Computed values

| compound | measured | functional | calculated E_g [eV] |
|---|---|---|---|
| stishovite (SiO₂) | optical gap = 8.75 eV (single crystal, 290 K, optical absorption threshold) | GGA-PBE | 5.22 |